{"formula": "Al2PAs", "sg": "P-4m2", "xc": "PET-OMAD-S (machine-learned potential)", "bulk modulus B_0 [GPa]": 76}
{"formula": "BaPbSn2O6", "sg": "P4/mmm", "xc": "PBEsol", "bulk modulus B_0 [GPa]": 157}
{"formula": "Pd", "expt.": "bulk modulus 181 GPa (fcc, 298 K)", "xc": "GFN1-xTB (tight binding)", "bulk modulus B_0 [GPa]": 150}
{"formula": "zinc indium aluminum oxide Zn2InAlO5", "sg": "P6_3/mmc", "xc": "PBEsol", "bulk modulus B_0 [GPa]": 169}
{"formula": "intermetallic IrCo2Ni", "sg": "P3m1", "xc": "MACE-MPA-0 (machine-learned potential)", "bulk modulus B_0 [GPa]": 242}
{"formula": "ordered Ga0.6Al0.4As0.8Sb0.2", "sg": "R3m", "xc": "PET-MAD-S 1.6 (machine-learned potential)", "bulk modulus B_0 [GPa]": 61}
{"formula": "B3 MgSe", "expt.": "MgSe (Fm-3m): bulk modulus 62.8 GPa (powder, energy-dispersive X-ray diffraction under pressure)", "xc": "PBE+U", "bulk modulus B_0 [GPa]": 45}
{"formula": "InBP2", "sg": "P-4m2", "xc": "LDA", "bulk modulus B_0 [GPa]": 105}
{"formula": "magnesium zinc oxide MgZn5O6", "sg": "Cm", "xc": "MACE-MPA-0 (machine-learned potential)", "bulk modulus B_0 [GPa]": 129}
{"formula": "indium arsenide InAs", "sg": "P6_3/mmc", "expt.": "InAs (F-43m): bulk modulus 58 GPa", "xc": "PBEsol", "bulk modulus B_0 [GPa]": 70}
{"formula": "TiSSe", "sg": "P3m1", "xc": "PBE+D3(BJ)", "bulk modulus B_0 [GPa]": 42}
{"formula": "ordered Ta0.25Nb0.75As0.5P0.5", "sg": "Cm", "xc": "PET-OMat-S (machine-learned potential)", "bulk modulus B_0 [GPa]": 177}